Computed values

According to PBE, Ba2Cs3As2I (C2/c) has a calculated minimum direct band gap of 0.52 eV. At the r2SCAN level, Cr4FeCoS8 (F-43m) shows a formation energy from the elements of -0.93 eV atom⁻¹. At the PBEsol level, Ti3SbH (Pm-3m) shows a magnetization M of 0.00 μ_B/atom. According to r2SCAN+U, Be2CrF6 (C2/m) has a formation energy from the elements of -3.20 eV atom⁻¹. According to r2SCAN+rVV10, Tl4InTe3 (I4/mcm) has a compression modulus of 32 GPa. At the r2SCAN level, Ta2MgC3 (Immm) shows a formation energy from the elements of -0.35 eV atom⁻¹. At the r2SCAN level, Lu2Ni4InBi (P4/mmm) shows a calculated density of 11.43 g cm⁻³, an energy relative to competing phases of 184 meV atom⁻¹, a crystal binding energy relative to isolated atoms of 4.33 eV atom⁻¹ and a D(EF) of 0.46 per eV per atom. At the r2SCAN level, HfCdO3 (R32) shows a calculated density of 8.57 g cm⁻³, an energy relative to competing phases of 62 meV atom⁻¹ and a crystal binding energy relative to isolated atoms of 5.91 eV atom⁻¹. At the r2SCAN+D4 level, Bi2Ge2PoTe4 (P3m1) shows a magnetization M of 0.00 μ_B/atom. According to r2SCAN, Mg4TiSi3O12 (P1) has an electronic contribution to the dielectric constant from r2SCAN of 2.99. According to r2SCAN, Ga5MnZr (P4/mmm) has a formation energy from the elements of -0.34 eV atom⁻¹. According to r2SCAN, tetragonal KN3 (I4/mcm) has a formation energy from the elements of -0.19 eV atom⁻¹. Experimentally, it has a formation enthalpy of 1.381 kJ/mol (thermochemical measurement).